Computed values

Compound; Space group; System; Method; Result; experiment
B20 RuSi; -; -; hybrid DFT (HSE06); theoretical band gap 0.76 eV; band gap 0.31 eV (activated resistivity)
ordered Sc0.5Al0.25Ga0.25N; #156; -; PET-OMat-S (machine-learned potential); volume 12.9 Å³ per atom; -
TaCoAl10; R-3; -; PET-OMat-S (machine-learned potential); "shear modulus (Hill average) 54.07 GPa; Young's modulus (Hill average) 137.8 GPa; elastic constant C11 159.7 GPa; elastic constant C12 55.74 GPa; elastic constant C13 73.04 GPa; elastic constant C33 200.9 GPa"; -
ordered In0.5Ga0.5P0.5As0.5; #25; +2.4% uniaxial strain along [010]; DFT (LDA); "energy relative to the unstrained cell 4.032 meV/atom; uniaxial stress, positive in tension 2.353 GPa"; -